Computed values

| Formula | Symmetry | Case | Functional | Remark | Result | measured |
|---|---|---|---|---|---|---|
| Ru2IrAg (110) surface | Pmmm | film thickness 4.5 Å | GGA-PBE | - | mean distance to the closest neighbouring atom 2.577 Å; film thickness measured between the outermost atomic centers 2.718 Å; minimum nearest-neighbour distance 2.461 Å | - |
| Ga2Te5 | I4/m | (100) surface, 11.8 Å film | GGA-PBE | - | calculated band-gap energy 0.88 eV | Ga2Te5 (I4/m): smallest direct gap = 1.36 eV (film, optical absorption corrected for scattering) |
| PdPtGe | Pm | - | r2SCAN meta-GGA | - | mean density of states in a window of roughly ±0.4 eV centred on EF 0.213 states/eV per atom | - |
| ordered W0.5Mo0.5O2 (010) surface | Cmmm | film thickness 3.5 Å | GGA-PBE | - | mean density of states in a window of roughly ±0.2 eV centred on EF 0.758 states/eV per atom | - |
| arsenic nitride | Cmc21 | two-dimensional (2D) nanosheet, 3-layer | HSE06@PBE | - | calculated Eg (direct) 2.619 eV | - |
| antimony | - | film with its surfaces parallel to the (11-20) planes, roughly 11 Å in thickness, outermost Sb sites occupied by Bi | HSEsol | doubtful: the step to a band edge, which was taken from another method's bands, may not hold here | work function Φ 4.27 eV | - |
| hexagonal close-packed germanium (0001) surface | - | film thickness 10.0 Å | r2SCAN meta-GGA | - | mean density of states in a window of roughly ±0.2 eV centred on EF 0.351 states/eV per atom | - |
| KReO4 | C2/c | neutral H interstitial, 24-atom cell | DFT-LDA | doubtful: the result may have an error that comes from the set-up or the analysis | largest local spin magnetic moment μ_spin 0.255 μB | - |
| Al4As3Sb | Cm | - | PET-OMAD-S+D3(BJ) (machine-learned potential) | - | atomic volume 23.6 Å³/atom | - |
| ZnGePAs | R3m | (11-20) surface, 8.0 Å film | WC | - | conduction band minimum below the vacuum level 4.61 eV | - |
| 2H-vanadium disulfide | P63/mmc | two-dimensional (2D) nanosheet, 4-layer | vdW-DF | - | calculated band-gap energy 0.00 eV | - |
| NbWS4 | - | P substituting for S (next to 1 Nb and 2 W) in a sheet, 12.5% P | GFN1-xTB (tight binding) | - | mean density of states in a window of roughly ±0.4 eV centred on EF 0.716 states/eV per atom | - |
| Pt3PdSi4 | Pm | - | GGA-PBEsol | - | mean density of states in a window of roughly ±0.4 eV centred on EF 0.259 states/eV per atom | - |
| Mg3Cd2BeZn2S8 | Cmm2 | - | GGA-PBEsol | - | atomic volume 21.0 Å³/atom | - |
| Si3CGe2 | Cm | substitutional nitrogen on the carbon site (site 1 of 2), 1 out of 6 | r²SCAN+D3(BJ)-ATM | doubtful: it includes the strain energy of another functional's geometry | substitutional energy -1.14 eV | - |
| CuPt-ordered In0.5Ga0.5P (11-20) surface | - | film thickness 4.1 Å | PBEsol+D3(BJ) | doubtful: it includes the strain energy of another functional's geometry | surface formation energy 0.81 J/m^2 | - |